First-principles data

A neutral O vacancy (next to 1 Ti) in BaPbTi2O6 [I4mm] (30-atom cell) was studied in rev-vdW-DF2, where its computed largest spacing between adjacent energy levels near the Fermi level equals 1.552 eV and its computed HOMO-LUMO gap equals 0.000 eV.
Within r2SCAN meta-GGA, MgZnO2 [C2/m] is found to have a shortest interatomic distance d_min of 2.100 Å.
Within PBE+D3(BJ), a 2D sheet of rhombohedral AsSbSTe2 [R3m] (2 monolayers) (remark: doubtful) is found to have an ionization potential of 4.7 eV.
Substitutional N on the O site in cubic ReCrO4 [P-43m] (N doping level: 6.25%) was studied in optB88-vdW (remark: doubtful: the moment doesn't fit the electron count, so bands are partly filled on this k-mesh), where its total magnetization of the cell equals 18.88 μ_B and its max. atomic spin moment ms equals 3.807 μ_B.
The (100) surface of GaAl2P2N [Imm2] (9.0 Å film) was studied in DFT (PBEsol), where its ionization potential equals 5.2 eV.
Within PBE+rVV10L, the (100) face of orthorhombic Sn2SiGe3 [Imm2] (H-terminated 8.3 Å slab) is found to have an electron affinity of 4.0 eV.
Within r2SCAN meta-GGA, substitutional Zr on the Y site in half-Heusler PtYSb (1 out of 8) (remark: doubtful: it includes the strain energy of another functional's geometry) is found to have a substitution energy of 1.3 eV.
Substitutional Si on the Ge site in rhombohedral BeGeAs2 [R3m] (1 out of 7) was studied in DFT (PBEsol), where its D(E) averaged from about 0.4 eV below to about 0.4 eV above EF equals 0.073 states/eV per atom.
Measurements on Zn2MgO3 (alloy, P63mc) find a band gap of 3.99 eV (film, optical transmission). Within HSE06@PBE, a neutral O vacancy defect (next to 3 Mg and 1 Zn) in monoclinic Zn2MgO3 [P2_1] (24-atom supercell) is found to have a computed largest spacing between adjacent energy levels near the Fermi level of 2.053 eV and a computed HOMO-LUMO gap of 2.053 eV.
Within HSE06 hybrid DFT, the (100) surface of Zn2SeS [Pmn21] (7.8 Å film) is found to have an electron affinity of 3.1 eV.
Within PBE+D3(BJ), monoclinic W2NbS4Se2 [Cm] is found to have a lattice parameter along the a axis of 12.16 Å, a b-axis length of 3.254 Å, a cell length c of 9.667 Å, a mass density of 7.492 g/cm3, an average nearest-neighbor distance of 2.441 Å and an angle β between the conventional lattice vectors a and c of 120.1 °.
The (11-20) surface of InGaP2 [P3m1] (6.1 Å film) was studied in DFT (PBE), where its electron affinity equals 4.4 eV.